Crystal & Symmetry & System & Theory & Remark & Result & expt. \\
\hline
CaLu3Se4 & Cmmm & on the lattice of CaLa3Se4 & r2SCAN & - & electronic density of states near the Fermi level (within about 0.2 eV) 0.563 states/eV per atom; G_Hill 14.84 GPa; Young's modulus (Voigt–Reuss–Hill average) 36.78 GPa; VRH Poisson's ratio 0.239; polycrystalline P-wave velocity 2.571 km/s; S-wave velocity of the polycrystalline material 1.505 km/s & - \\
FeO₆Pb₂Ta & P4/mmm & -3.6% biaxial (110) strain at constant perpendicular cell length & OFR2 & not the ground state & magnetization M 0.27 Bohr magnetons per atom & - \\
Ca3Y2MoO9 & P-3m1 & - & r2SCAN & - & formation energy from the elements -3.03 eV/atom & - \\
HgS₂TeZn₂ & I-4m2 & - & r2SCAN & - & calculated VBM–CBM gap 0.81 eV & - \\
C12H14MnN4O14 & P-1 & at 1.5 GPa & rVV10 & - & magnetization M 0.07 Bohr magnetons per atom & - \\
Sc3As2Se & P-3m1 & +0.5% uniaxial strain along [11-20] & r2SCAN & - & calculated VBM–CBM gap 0.00 eV & - \\
KLiNb₂S₆ & R3 & +2% isotropic strain within the (10-10) plane & GLLB-SC & doubtful & effective mass of electrons 1.33 mₑ & - \\
Co₃Pu & R-3m & - & rVV10 & doubtful & electronic density of states near the Fermi level (within about 0.4 eV) 2.110 states/eV per atom; spin polarisation near the Fermi level 77.37 %; largest local magnetic moment (spin contribution) 4.728 μB & - \\
PuRh₃ & Pm-3m & +1.2% isotropic strain within the (111) plane & HSE06 & - & calculated VBM–CBM gap 0.00 eV & unstrained PuRh3 (AuCu3 type, Pm-3m): band gap 0 eV (metallic, no gap) \\
C₄H₈N₃O₄P & P1 & - & HSE06+D3 & doubtful: two programs disagree under rVV10 & b-axis lattice constant 6.412 Å & a = 4.562, b = 6.474, c = 6.593 Å (single crystal, 293 K, single-crystal X-ray diffraction, on the paper's own axes) \\
GeSnY & P6₃/mmc & - & r2SCAN & - & formation energy from the elements -0.39 eV/atom & - \\
Cl₆Cs₂NaSc double perovskite & - & +2% isotropic strain within the (001) plane & rSCAN & doubtful: the result may have an error that comes from the set-up or the analysis & effective mass of electrons 3.60 mₑ & - \\
AgIn₂NiPd₂ & P3m1 & same cell size and shape as NiAgCu₂In₂ & r2SCAN & - & incompressibility 182 GPa & - \\
As₃Cd₂CsMg₂ & Pmmm & - & PET-MAD-S 1.6+D3(BJ) (machine-learned potential) & - & mean atomic volume 26.5 A^3/atom & - \\
SrAu3Sn & P4/nmm & - & SevenNet-0 (machine-learned potential) & - & formation energy from the elements -0.52 eV/atom & - \\
Al₅RhTi₂ & C2/m & - & PET-OMat-S (machine-learned potential) & - & incompressibility 121 GPa & - \\
Ag₂Ga₃Zn₃ & R32 & - & HSE06 & - & electronic density of states near the Fermi level (within about 0.2 eV) 0.129 states/eV per atom & - \\
PdSnTa₆ & P3 & - & r2SCAN & - & density 15.21 g cm⁻³; average nearest-neighbor distance 2.664 Å; lattice parameter along the a axis 7.412 Å; length of lattice vector c 9.021 Å; mean distance between the Ta site and its first-shell neighbors 3.009 Å & - \\
C2H4FNS & P-1 & at 1 GPa & r²SCAN+D3(BJ) & - & calculated VBM–CBM gap 2.90 eV & - \\
GaInO₄Zn & R3m & - & r²SCAN+D3(BJ) & - & formation energy from the elements -1.91 eV/atom & - \\
GePb₂SSn₂Te₄ & Imm2 & +1% biaxial (001) strain at constant perpendicular cell length & optB86b-vdW & - & calculated VBM–CBM gap 0.61 eV & - \\
Mg₂O₈Sb₂Sr & R-3 & - & r2SCAN & - & formation energy from the elements -2.19 eV/atom & - \\
Co₅Cu₃ & R-3m & +1.5% isotropic strain within the (0001) plane & PBEsol & - & strain along the (0001) plane normal -0.852 % & - \\
Ag₅Al₇ & Amm2 & - & EAM (force field) & doubtful: it relaxed to a cell whose proportions differ from the given one's by over 8% & incompressibility 102 GPa & - \\
NpS & Fm-3m & +2.4% biaxial strain in the (001) plane & PBEsol & - & electronic density of states near the Fermi level (within about 0.2 eV) 3.160 states/eV per atom; mean Fermi velocity ⟨vF⟩ 1.114 10⁵ m/s; spin polarisation near the Fermi level 79.33 %; largest local magnetic moment (spin contribution) 3.687 μB; mean in-plane stress σ∥ (positive = tensile) 6.533 GPa & unstrained NpS (Fm-3m): ordered moment 0.9 μB (for Np, 4.2 K) \\
ClGeH₃ & Cmc2₁ & +2% isotropic strain within the (001) plane & rVV10 & - & mean atomic volume 15.8 A^3/atom & - \\
C₆H₃F₅O₃Se & P-1 & at 0.5 GPa & HSE06+D3(BJ) & - & calculated minimum direct band gap 4.822 eV & - \\
C₃Nb₅TaTe₆ & Cm & same cell size and shape as TaNb₅C₃Se₆ & HSE03 & - & calculated VBM–CBM gap 0.00 eV & - \\
AsSe₅Zr₄ & C2/m & - & MACE-MPA-0 (machine-learned potential) & - & incompressibility 51 GPa & - \\
double perovskite Ca₃O₆W & - & +2.4% uniaxial deformation along [100], cell otherwise fixed & r2SCAN & - & calculated minimum direct band gap 3.759 eV & - \\
AsC₂MgNb₄ & P-6m2 & - & PET-OMAD-S (machine-learned potential) & - & G_Hill 82.92 GPa; Young's modulus (Voigt–Reuss–Hill average) 206.8 GPa; c11 254.4 GPa; c12 72.24 GPa; c13 90.91 GPa; c33 211.7 GPa & - \\
In4Al2N3As3 & P3m1 & at 3 GPa & PBEsol & - & mean atomic volume 18.8 A^3/atom & - \\